First-principles data

PBE0@PBE gives Sn3Ge2SiN8 in Pm (+2% biaxial strain in the (001) plane, other dimensions held) a calculated band gap of 2.73 eV.
revPBE gives ordered Mg$_{0.5}$Zn$_{0.5}$O in P3m1 a calculated band gap of 1.78 eV. Measurements on Mg0.5Zn0.5O (alloy) find a band gap of 4.5 eV (film, metastable solid solution).
vdW-DF-cx predicts that NaMo$_6$Se$_8$ in R$\bar{3}$ ((10$\bar{1}$0) biaxial strain, ε = +3%) has a calculated band gap of 0.00 eV.
non-SCC DFTB+LJ (tight binding) predicts that BN in Fm-3m has a calculated band gap of 2.78 eV. As measured, BN (phase not stated) has a band gap of 6.4 eV (300 K, indirect).
HSEsol predicts that KBiTi$_2$O$_6$ in P4/mmm has a calculated band gap of 3.30 eV. Measurements on K0.5Bi0.5TiO3 (alloy, P4mm) find an optical gap of 3.01 eV (ceramic, direct, (αhν)^2 plot, UV-visible Tauc plot).
r2SCANh predicts that Cs$_5$Sr$_2$As$_3$ in I4/mmm ((100) biaxial strain, ε = +1.5%) has a calculated band gap of 0.70 eV.
r²SCAN gives ordered In$_{0.5}$Ga$_{0.5}$S in P$\bar{6}$m2 a calculated band gap of 1.45 eV.
r²SCAN gives beta-trisilicon tetranitride ((0001) biaxial strain, ε = -2.4%) a calculated band gap of 4.51 eV. Experimentally, unstrained Si3N4 (amorphous) has a band gap of 5.0 eV (stoichiometric).
HSEsol gives a nanosheet of ScSbSe$_2$Te (in-plane strain: +2%, biaxial) a calculated band gap of 1.41 eV.
HSE predicts that LiCuO in Cmme has a calculated band gap of 1.88 eV.
HSE06@PBE gives ordered Si$_{0.5}$Ge$_{0.5}$ in R$\bar{3}$m a calculated band gap of 0.96 eV. In the lab, Si0.5Ge0.5 (alloy, amorphous) shows an optical gap of 1.45 eV (film, hydrogenated a-Si,Ge:H, about 50 at.% Ge, glow discharge, Tauc plot).
RPBE gives CuMgSe2 in R3m a calculated band gap of 0.00 eV.
HSE predicts that a nanosheet of ordered Ge$_{0.75}$Sn$_{0.25}$O has a calculated band gap of 3.75 eV.
GGA-PBE predicts that W$_2$MoTaN$_4$ in P3m1 (uniaxial [1$\bar{1}$00] strain of -3.6%) has a calculated band gap of 0.00 eV.
HSE predicts that wurtzite CdS in P63mc (+0.8% biaxial strain in the (0001) plane) has a calculated band gap of 1.92 eV. When unstrained CdS (P63mc) is measured, the band gap is 2.58 eV (at 1.3 K).
rev-vdW-DF2 gives 1T-iron dichloride a calculated band gap of 0.00 eV.
r2SCAN+D4 predicts that ordered Li$_{0.5}$Na$_{0.5}$Cl in R$\bar{3}$m (at 9 GPa) has a calculated band gap of 7.54 eV.
HSE06@PBE predicts that HfZrO4 in P21/m (-1.5% biaxial strain in the (010) plane, other dimensions held) has a calculated band gap of 6.24 eV.
PBE0@PBE predicts that cubic perovskite lead metastannate in Pm$\bar{3}$m has a calculated band gap of 3.69 eV. When PbSnO3 (Fd-3m) is measured, the band gap is 2.8 eV (powder, UV-vis diffuse reflectance).
GGA-PBEsol gives CaSrSn$_2$O$_6$ in P4/mmm (at 8 GPa) a calculated band gap of 2.09 eV.
GGA-PBEsol gives cobalt monoaluminide in Cm ((010) biaxial strain, ε = +2%) a calculated band gap of 0.00 eV. Experiment gives unstrained CoAl (Pm-3m) a band gap of 0 eV (metallic, no gap).
PBE0@PBE gives a sheet of SnPtSe4 (+2.4% uniaxial strain in its plane, at right angles to a shortest lattice vector) a calculated band gap of 2.09 eV.
HSE06@PBE gives ilmenite-type lithium metaniobate in R$\bar{3}$ a calculated band gap of 5.86 eV. In experiments on LiNbO3 (R3c), the band gap is 4.0 eV (approximate).
HSE gives CuAlW$_2$O$_8$ in P2 a calculated band gap of 1.56 eV.
PBE+D3(BJ) gives CaB2I8 in P-3m1 a calculated band gap of 1.32 eV.
r²SCAN predicts that Hf$_2$TiS$_6$ in P$\bar{3}$m1 (using the Hf$_2$TiSe$_6$ cell parameters) has a calculated band gap of 0.76 eV.
GGA-PBE gives tetragonal rutile tin(IV) oxide ((001) biaxial strain, ε = -2%) a calculated band gap of 0.80 eV. Measurements on unstrained SnO2 (tetragonal, P42/mnm) find a band gap of 3.6 eV.
r2SCAN+rVV10 gives TaReS$_2$Te$_2$ in P3m1 ((0001) biaxial strain, ε = +1.5%) a calculated band gap of 0.00 eV.
revTPSS predicts that Cu$_2$InAlO$_4$ in P2/m has a calculated band gap of 1.06 eV.
GGA-PBE predicts that La$_2$CoAlO$_6$ in P4/mmm has a calculated band gap of 0.00 eV.
HSE06@PBE gives zinc tin trioxide in Pnma a calculated band gap of 2.63 eV. In the lab, ZnSnO3 (R-3) shows a band gap of 3.7 eV (powder, optical absorption).
HSE06@PBE gives CdZn$_2$Te$_3$ in P3m1 a calculated band gap of 1.70 eV.